ordered ZnS0.8Se0.2 [R3m] was studied in Stillinger-Weber (force field), where its mean atomic volume equals 20.4 A^3/atom.

Ga2AlN3 [P3m1] was studied in LDA, where its mean atomic volume equals 10.8 A^3/atom.

wurtzite CdSe [P6_3mc] (pressurized to 2 GPa) was studied in r2SCAN, where its mean atomic volume equals 28.0 A^3/atom. Experiment gives CdSe (P63mc) at ambient pressure a volume of 28.05 Å³/atom (diffraction).

Within PBE, PbSnPBi [R3m] is found to have a mean atomic volume of 35.0 A^3/atom.

BiCs3 [P6_3/mmc] was studied in WC, where its mean atomic volume equals 49.4 A^3/atom.

In3GaN3As [Pm] (-1.2% uniaxial strain along [100]) was studied in PET-MAD-S 1.6 (machine-learned potential), where its mean atomic volume equals 17.0 A^3/atom.

Within PBEsol, AgTlS [Pnma] is found to have a mean atomic volume of 23.0 A^3/atom.

Within r2SCAN, LiPtF6 [R-3] is found to have a mean atomic volume of 11.5 A^3/atom.

Co2VGe [Fm-3m] was studied in PBE, where its mean atomic volume equals 12.1 A^3/atom.

Within AM05, SnSi2O6 [C2] (at 16 GPa) is found to have a mean atomic volume of 10.2 A^3/atom.

AlIn2P2As [I-4m2] was studied in r2SCAN, where its mean atomic volume equals 24.6 A^3/atom.

BaSrZrTiO6 [Pmmm] was studied in PBEsol, where its mean atomic volume equals 13.3 A^3/atom.

MoCoSi [F-43m] was studied in LDA (remark: doubtful), where its mean atomic volume equals 13.5 A^3/atom.

Within PBE, ThCr2Si2-type Pd2SrSb2 (under biaxial strain of +1.5% in the (001) plane) is found to have a mean atomic volume of 25.0 A^3/atom.

CuPt-ordered InP0.5As0.5 was studied in PBEsol, where its mean atomic volume equals 26.8 A^3/atom.

Mn2PtNi5 [Pmmm] (-1% uniaxial strain along [100]) was studied in PBEsol, where its mean atomic volume equals 11.4 A^3/atom.